First-principles data

formula  symmetry  system  theory  remark  result  measured
GaIn5Rh3Te  Fmm2, No. 42  (101)-oriented surface  r²SCAN  -  surface energy per unit area 0.90 J m⁻²  -
BeBi7Pd16  P-1, No. 2  -  r²SCAN  -  shear elastic modulus 21 GPa; Young's modulus (Y) 59 GPa  -
Ru4Sc3W  R-3m, No. 166  (01-18)-oriented surface  r²SCAN  -  work function φ 4.18 eV  -
Ba16Bi7In7O48RaU  P1, No. 1  -  r2SCANh  -  net spin moment 0.00 Bohr magnetons per atom  -
GaPtTb  Pnma, No. 62  -  r²SCAN  -  atomic volume 19.5 Å3/atom  volume = 19.24 Å³/atom (diffraction)
Al2Cu3Hf4Ir2Sn3Ta  C2, No. 5  -  r²SCAN  -  atomic volume 19.3 Å3/atom  -
Si26Tl3  P3m1, No. 156  -  r2SCAN+rVV10  -  average surface energy of the equilibrium crystal shape 0.75 J m⁻²; area fraction of the dominant facet family in the Wulff shape 67 %; flatness of the crystal's equilibrium form 3.86; elongation of the equilibrium crystal shape 1; nanoparticle formation energy (size 5 nm) 0.222 eV/atom  -
AlAuS2  Pna21, No. 33  (100)-oriented surface  r²SCAN  -  ΔE_ads of undissociated H2 at the r²SCAN level -0.06 eV  -
BaN2Ti  Cmce, No. 64  (010)-oriented surface  r²SCAN  on (010), next to Ba and N  H2 dissociation barrier relative to the adsorbed molecule at the r2SCAN level 0.08 eV; dissociative chemisorption energy of H2 with fragments on neighbouring sites at the r²SCAN level -0.39 eV; transition-state (TS) energy for H2 splitting at the r2SCAN level -0.04 eV  -
Cu3LaS2Se  Pnma, No. 62  -  HSE06+D3  -  net spin moment 0.00 Bohr magnetons per atom  -
Mg3Se4Zn  I-42m, No. 121  -  r2SCAN+rVV10, without spin-orbit coupling, averaged at 300 K, over all directions  -  ⟨mh*⟩ 1.12 m0  -
Au4OsPd11Sn16  P-3m1, No. 164  -  r²SCAN  -  bulk modulus B0 114 GPa  -
Ba2Sr4Hf3O10S2  Cmce  -  r²SCAN  -  atomic volume 17.2 Å3/atom  -
ReBr3  P21/m  -  r2SCAN+rVV10  -  bulk modulus B0 14 GPa  -
NaMnW2O8  P-1  -  HSE  -  calculated direct band gap 3.07 eV  -
Co2LaO8PrSrTh  P4mm, No. 99  (001)-oriented surface  r²SCAN  may be polar  surface energy per unit area 1.10 J m⁻²  -
Nb2S  P4/nmm, No. 129  -  r2SCAN+rVV10  -  shear elastic modulus 61 GPa; Young's modulus (Y) 151 GPa  -
CuSi3Ti3  Cmcm, No. 63  (114)-oriented surface  r²SCAN  -  work function φ 4.37 eV  -
lanthanum (La)  P4/mmm, No. 123  -  r2SCAN+rVV10  -  heat of formation 0.05 eV/atom  -
N3Y2Zr  P63/mmc, No. 194  dilute O solute  r²SCAN  -  enthalpy of solution of O substituting for N -7.02 eV; E_sol(O_N) at the solubility limit -0.45 eV; volume change per O atom substituting for N -1.6 Å3  -
francium oxide (Fr2O)  R-3m, No. 166  -  r2SCAN+rVV10  -  net spin moment 0.00 Bohr magnetons per atom  -
Ca2LuTaO6  Pc  -  r²SCAN  without LO-TO splitting  highest-frequency Γ mode without LO–TO splitting 753 1/cm  -
CaCrO4  I41/amd  -  r²SCAN  -  heat of formation -2.53 eV/atom  formation enthalpy = -1379.1 kJ/mol (single crystal, 298 K)
D024 HfPd3  P63/mmc  (20-21) surface  r²SCAN  -  surface energy per unit area 2.06 J m⁻²  -